{"formula": "LaInCN2O2", "sg": "P3m1", "xc": "DFT (LDA)", "remark": "doubtful", "hole effective mass (harmonic mean over directions) [m0]": 1.719}
{"formula": "2H-CdI2", "sg": "P-3m1", "xc": "rev-vdW-DF2", "volume per atom [A^3/atom]": 36.1, "expt.": "CdI2 (P3m1): volume = 35.45 Å³/atom (diffraction)"}
{"formula": "ordered Cd0.75Zn0.25S0.75Se0.25", "sg": "P3m1", "xc": "DFT (LDA)", "computed VBM–CBM gap [eV]": 0.67}
{"formula": "4H-silver", "sg": "P63/mmc", "case": "+1.2% uniaxial strain along [11-20]", "xc": "r2SCAN+D3(BJ)", "volume per atom [A^3/atom]": 17.0, "expt.": "unstrained Ag (P63/mmc): volume = 18.04 Å³/atom (diffraction)"}
{"formula": "ordered Hf0.5Zr0.5Zn", "sg": "P4/mmm", "xc": "DFT-HSE06", "volume per atom [A^3/atom]": 18.2}
{"formula": "intermetallic YScAg4", "sg": "C2/m", "case": "+0.5% biaxial strain in the (010) plane", "xc": "DFT-r2SCAN", "lowest Γ-point phonon frequency excluding acoustic modes (imaginary reported as negative) [cm-1]": 75.82}
{"formula": "CrNiF6 (chromium nickel fluoride)", "sg": "R-3", "xc": "DFT (LDA)", "magnetic moment per atom [μ_B/atom]": 0.00}
{"formula": "palmierite-type Ba3P2O8", "xc": "DFT-HSE06", "computed VBM–CBM gap [eV]": 7.04}